Simulation summary

* AlB2N2P [Cm], -1% uniaxial strain along [001]: DFT (LDA) volume 11.8 Å³ per atom
* NaTl-type LiZn [Fd3̄m, cubic]: DFT-PBE volume 14.2 Å³ per atom [measured: volume 15.14 Å³/atom (diffraction)]